DFT results

| crystal | space group | system | experiment | theory | remark | result |
|---|---|---|---|---|---|---|
| LaPtSn | P-6m2 | -3.6% (11-20) biaxial strain | - | HSE06 | without LO-TO splitting | top optical phonon 181 cm⁻¹ |
| ZrSnSe$_{4}$ | C2/m | - | - | r2SCAN+rVV10 | - | mean distance from the Sn site to its 6 nearest neighbours 2.720 Å |
| Hg$_{3}$Ga$_{3}$SbAs$_{2}$Te$_{3}$ | Cm | - | - | MACE-MPA-0 (machine-learned potential) | - | shear modulus (Hill average) 17.09 GPa; Young's modulus (Hill average) 44.99 GPa; highest zone-centre vibration of the computed cell 204.4 cm⁻¹; energy of mixing from HgGaSbTe and HgGaAsTe in the R3m structure 0.800 meV/atom; Poisson's ratio (Hill average) 0.316; longitudinal speed of sound in a polycrystal 3.118 km/s |
| In$_{3}$Al$_{2}$N$_{4}$As | R3m | -2% (10-10) biaxial strain | - | r2SCAN | - | calculated band gap 0.00 eV |
| Al$_{3}$P$_{2}$As | Imm2 | - | - | B1WC | - | calculated smallest direct gap 2.333 eV |
| V$_{4}$CrMn | P4/mmm | - | - | r2SCAN | - | volume 12.3 Å³ per atom |
| Ti$_{3}$Cu$_{4}$ | I4/mmm | - | - | MACE-MPA-0 (machine-learned potential) | without LO-TO splitting | top optical phonon 285 cm⁻¹ |
| ZnHgTi$_{2}$O$_{6}$ | R3 | uniaxial [0001] strain of -1.2% | - | HSE06 | - | calculated smallest direct gap 4.117 eV |
| CaHfIr$_{2}$Al | I-4m2 | - | - | HSE06 | - | calculated band gap 0.00 eV |
| Cu2CrS4 | I-42m | at 2 GPa | - | r2SCAN+rVV10 | - | lowest optical phonon at the zone centre (negative if imaginary) 99.51 cm⁻¹ |
| MgRhF6 | R-3 | - | - | r2SCAN | doubtful: two programs disagree under PBEsol | lattice constant a 4.995 Å |
| Ca$_{3}$P$_{2}$O$_{8}$ | C2/m | - | Ca3P2O8 (R-3m): volume 11.42 Å³/atom (diffraction) | r2SCAN | - | volume 11.4 Å³ per atom |
| BAl$_{4}$Sb$_{5}$ | I-4 | - | - | evGW0@r2SCAN | - | calculated band gap 1.57 eV |
| BiInSb$_{2}$Te$_{6}$ | Cm | - | - | rVV10 | without LO-TO splitting | top optical phonon 149 cm⁻¹ |
| Cu2CdSnSe3Te | Cm | - | - | optB88-vdW | - | energy of formation -0.31 eV per atom |
| KNaN2Cl | C2/m | - | - | vdW-DF3-opt2 | - | volume 19.7 Å³ per atom |
| GeSi$_{7}$C$_{2}$ | R3m | - | - | OFR2 | - | volume 16.3 Å³ per atom |
| BiVO$_{4}$ | C2/m | - | - | r2SCAN | - | energy of formation -2.05 eV per atom |
| Ga$_{3}$AlBAs$_{5}$ | Imm2 | - | - | rev-vdW-DF2 | - | mean electron mass 0.04 electron masses |
| Zr$_{6}$ScGa$_{2}$N$_{3}$ | C2/m | - | - | HISS | - | density of states within about 0.4 eV of the Fermi level 0.504 states/eV per atom |
| CaGa2SiN4 | I-42m | at 3 GPa | - | r2SCAN+D3(BJ) | - | static permittivity 11.1 |
| In5Sn | C2 | - | - | AM05 | - | density of states within about 0.2 eV of the Fermi level 0.473 states/eV per atom |
| zincblende MgTe | - | uniaxial [001] strain of +1.6% | unstrained MgTe (zincblende, F-43m): band gap 3.4 eV (direct, low temperature) | DSH | - | calculated band gap 3.67 eV |
| CuBiTiS$_{4}$ | Imma | - | - | PBEsol | - | volume 20.1 Å³ per atom |
| HgInPTe | R3m | +3% biaxial (10-10) strain at constant perpendicular cell length | - | PET-MAD-S 1.6 (machine-learned potential) | - | lowest optical phonon at the zone centre (negative if imaginary) 36.85 cm⁻¹ |
| Ta$_{4}$CoSi | I422 | uniaxial [110] strain of -0.8% | - | r2SCAN+rVV10 | - | calculated band gap 0.00 eV |
| EuInAlGe$_{2}$ | P3m1 | - | - | r2SCAN | - | net moment 1.39 μB per atom |
| Ba$_{2}$SrNAs | P4/mmm | - | - | optPBE-vdW | - | elastic constant C44 30.08 GPa; Poisson's ratio (Hill average) 0.216; longitudinal speed of sound in a polycrystal 4.078 km/s; transverse speed of sound in a polycrystal 2.455 km/s; elastic Debye temperature 258.9 K |
| CuNO$_{3}$ | R-3c | - | - | GW (G0W0 from HSE06) | - | calculated band gap 2.63 eV |
| GeTeSe | P3m1 | - | - | vdW-DF3-opt2 | - | density of states within about 0.4 eV of the Fermi level 0.607 states/eV per atom |
| tetragonal BaTiO$_{3}$ | - | - | volume 12.86 Å³/atom (diffraction) | AM05 | - | volume 12.9 Å³ per atom |
| Ba$_{4}$MgCdBi$_{4}$ | Cm | - | - | SevenNet-l3i5 (machine-learned potential) | - | shear modulus (Hill average) 6.42 GPa; Young's modulus (Hill average) 17.43 GPa; highest zone-centre vibration of the computed cell 193.4 cm⁻¹; energy of mixing from Ba2MgBi2 and Ba2CdBi2 in the Cmc21 structure -1.548 meV/atom; Poisson's ratio (Hill average) 0.358; longitudinal speed of sound in a polycrystal 2.205 km/s |